Simulation summary

| crystal | space group | system | method | remark | result | measured |
|---|---|---|---|---|---|---|
| HfSi | - | (001) film, about 8 Å thick | PBE | - | unit-cell parameter a 3.792 Å; length of lattice vector b 6.897 Å; nearest-neighbor distance averaged over all atoms 2.556 Å; thickness between the outermost atoms 6.840 Å | - |
| ordered Sn0.5Si0.5 | F-43m | - | GFN1-xTB (tight binding) | - | Debye temperature from elastic constants 257.2 K | - |
| Mo3Se2S4 | - | sheet | r²SCAN+rVV10 | doubtful: it includes the strain energy of another functional's geometry | formation enthalpy -0.89 eV/atom | - |
| TiMoS2Se2 | P3m1 | F substitutional on S (FS) (next to 3 Mo), substituted fraction x = 1/8 | PET-MAD-S 1.6 (machine-learned potential) | doubtful: it includes the strain energy of another functional's geometry | substitution energy E_sub -0.65 eV | - |
| tetragonal WSi2(110) | I4/mmm | t_film = 11.4 Å | vdW-DF-C09 | - | vacuum work function 4.33 eV | WSi2 (I4/mmm): work function 4.7 eV (300 K) |
| ordered Ge0.5SiSn0.5C | P3m1 | - | PBEsol | - | DOS near E_F (about ±0.4 eV) 0.127 states/eV per atom | - |
| NbTaS2Se2 | P3m1 | Cl substituting for S (next to 3 Ta), 1 in 8 | PBE+D3(BJ) | - | substitution energy E_sub -0.42 eV | - |
| PtCuAl4 | P4/mmm | - | PBEsol | - | lowest q = 0 optical phonon frequency ν_opt (minus sign if imaginary) 128.8 cm^-1 | - |
| Co3Pd | Imm2 | - | PBE | - | total magnetic moment per atom 1.37 μB/atom | - |
| ordered Hf1.75Ti0.25CN | Pmm2 | Zr substitutional on Hf (ZrHf) (site 5 of 5), substituted fraction x = 1/14 | PBEsol | - | DOS near E_F (about ±0.4 eV) 0.197 states/eV per atom | - |
| Si6Ge5Sn | P1 | neutral Si vacancy (site 3 of 6), 24-atom cell, from the pure elements | LDA | doubtful | formation energy 1.90 eV | - |
| MnSnO3 | R3c | Ga substituting for Sn, 1 in 8 | r2SCAN | - | total spin moment m_s of the cell 0.584 Bohr magnetons; largest local magnetic moment (spin contribution) 4.025 Bohr magnetons | - |
| CdCr2S4 | I4_1/amd | Bi substitutional on Cd (BiCd), substituted fraction x = 1/4 | LDA | doubtful: the moment doesn't fit the electron count, so bands are partly filled on this k-mesh | total spin moment m_s of the cell 23.1 Bohr magnetons; largest local magnetic moment (spin contribution) 2.584 Bohr magnetons | - |
| RuCuAl2(110) | P4/mmm | t_film = 8.6 Å | LDA | - | vacuum work function 4.88 eV | - |
| ScCo3B2 | P6/mmm | C substitutional on B (CB), with 25% carbon | AM05 | - | DOS near E_F (about ±0.4 eV) 0.524 states/eV per atom | - |
| ordered WS0.25Se1.75 | P3m1 | neutral missing Se atom (VSe) (site 4 of 7), 36 atoms per supercell | PBE+D3(BJ) | - | average outward movement of the atoms coordinating the defect site -0.079 Å; maximum change in position of a host atom 0.088 Å | - |
| AgLiCl2(10-10) | R-3m | t_film = 7.5 Å | LDA | doubtful: it includes the strain energy of another functional's geometry | specific surface energy 0.35 J/m^2 | - |
| Mn2FeNi | P4mm | - | PET-OMat-S (machine-learned potential) | - | formation enthalpy 0.01 eV/atom | - |
| NiSi | - | thin (001)-oriented layer, thickness ~8 Å, Ge replacing the outermost Si atoms | r2SCAN | - | vacuum work function 4.67 eV | - |
| sulphohalite (Na6S2O8FCl) | - | Pb substitutional on Na (PbNa), substituted fraction x = 1/12 | PBE+D3(BJ) | doubtful | total spin moment m_s of the cell 0.999 Bohr magnetons; largest local magnetic moment (spin contribution) 0.466 Bohr magnetons | - |
| InGaAlN3 | P3m1 | neutral missing N atom (VN) (next to 3 Al and 1 In), 36-atom simulation cell, with respect to the elemental phases | PET-OMat-S (machine-learned potential) | - | formation energy 3.40 eV | - |
| ordered WGe0.5Si1.5 | Amm2 | - | PBEsol | - | mean atomic volume 13.8 A^3/atom | - |
| NbTi3O8 | Cmmm | neutral missing Ti atom (VTi) (site 1 of 2), 24 atoms per supercell | PBEsol | - | DOS near E_F (about ±0.4 eV) 0.480 states/eV per atom | - |
| TiNiSi4(11-20) | R-3m | t_film = 3.7 Å | PBE | - | specific surface energy 1.41 J/m^2 | - |
| ordered HgSe0.5Te0.5 | R3m | Al substitutional on Hg (AlHg) (next to 1 Se and 3 Te), substituted fraction x = 1/14 | r2SCAN | - | theoretical energy gap between occupied and unoccupied states 0.000 eV | - |
| SnGe4C | P3m1 | Sb substitutional on Sn (SbSn), substituted fraction x = 1/4 | MS2 | doubtful: it includes the strain energy of another functional's geometry | substitution energy E_sub 0.15 eV | - |
| TaC | P6_3mc | - | PW91 | - | DOS near E_F (about ±0.4 eV) 0.353 states/eV per atom | - |
| MoCo2B4 | - | thin (001)-oriented layer, thickness ~12 Å, Mn replacing the outermost Co atoms | PBEsol | - | total magnetic moment per atom 0.14 μB/atom | - |
| NbZrO4 | P-4m2 | - | PBE | doubtful | DOS near E_F (about ±0.4 eV) 0.500 states/eV per atom | - |
| chalcopyrite MgSiP2 | I-42d | - | PET-OMat-S (machine-learned potential) | - | mean atomic volume 21.2 A^3/atom | volume 20.65 Å³/atom (diffraction) |
| ordered Ge0.25Si0.75(11-20) | P3m1 | H-terminated 7.7 Å slab | LDA | doubtful: it includes the strain energy of another functional's geometry | excess energy per unit surface area vs. the bulk and free H2 molecules 0.080 J/m^2 | - |
| HfSeTe | P3m1 | isolated sheet, thickness of 3 layers | LDA | doubtful | vacuum work function 5.01 eV | - |